Calculated properties

As measured, SrZn2N2 (P-3m1) has a band gap of 1.6 eV (powder). According to HSE06, SrZn2N2 (P-3m1) has a computed least direct gap of 1.66 eV. According to HSE06, P$_3$N$_3$Br$_3$F$_3$ (No. 36) has a computed least direct gap of 5.99 eV. At the r2SCANh level, Ag3NiF6 (P21/c) shows a computed least direct gap of 1.34 eV, a density of 6.19 g/cm³ and an energy above competing phases of 3 meV/atom. In the lab, BaSnS3 (monoclinic) shows a density of 4.14 g/cm³ (experimental). According to HSE06+D3, BaSnS$_3$ (No. 62) has a computed least direct gap of 1.97 eV, a density of 5.00 g/cm³ and an energy above competing phases of -31 meV/atom. At the HSE06 level, ordered InSb$_{0.5}$P$_{0.5}$ (No. 122) shows a computed least direct gap of 0.70 eV, a density of 5.30 g/cm³ and an energy above competing phases of 27 meV/atom. At the HSE06 level, LuSc(BO3)2 (R-3) shows a computed least direct gap of 6.59 eV. Experimentally, K2GeTe4 (monoclinic) has a density of 4.19 g/cm³ (X-ray density from lattice parameters). According to HSEsol, K$_2$GeTe$_4$ (No. 14) has a computed least direct gap of 1.89 eV, a density of 4.27 g/cm³ and an energy above competing phases of 0 meV/atom. At the HSE06 level, Sr$_{10}$O(PO$_4$)$_6$ (No. 143) shows a computed least direct gap of 4.26 eV.